| Formula | Space group | System | measured | Method | Volume per atom [Å3/atom] |
|---|---|---|---|---|---|
| tetragonal Y₂PtZn intermetallic | P4/mmm | biaxial ε∥ = +1%, (001) plane | - | BLYP | 23 |
| Bi3AsO7 | P-1 | - | - | SevenNet-l3i5 (machine-learned potential) | 15 |
| cubic ordered Ba₀.₅Sr₀.₅ZrO₃ | Fm-3m | - | - | PET-MAD-S 1.6 (machine-learned potential) | 15 |
| Cd4HgSSe4 | R3m | - | - | Stillinger-Weber (force field) | 27 |
| wurtzite InSb | P63mc | - | InSb (F-43m): volume = 33.85 Å³/atom (diffraction) | PET-OMat-S (machine-learned potential) | 37 |
| anti-NiAs-type NbN | - | P63/mmc starting geometry | volume = 10.55 Å³/atom (diffraction) | PBE | 11 |
| Al3P2As | P3m1 | - | - | PBE+D3(BJ) | 21 |
| cubic MnS₂ (manganese sulfide) | Fd-3m | - | MnS2 (Pa-3): volume = 18.76 Å³/atom (diffraction) | PET-OMat-S (machine-learned potential) | 18 |